InVO4 [Cmcm] by BLYP -> cell volume per atom 14.9 Å3/atom [experimental value: volume = 13.53 Å³/atom (diffraction)]
monoclinic B₂Al₂NP₃ [C2, No. 5] by PET-OMAD-S (machine-learned potential) -> heat of formation -0.44 eV/atom